We ran QSGW on PbSbO₂Br (space group I4mm, tetragonal) and found that its least direct gap by QSGW is 3.80 eV. In experiments on PbSbO2Br (alloy, I4/mmm), the band gap is 2.67 eV (UV/Vis diffuse reflectance).

When Na₅IO₆ (space group C2/m, monoclinic) is calculated with QSGW, the least direct gap by QSGW is 7.04 eV.

We ran QSGW on AlAsO₄ (space group R32, rhombohedral) and found that its least direct gap by QSGW is 8.97 eV.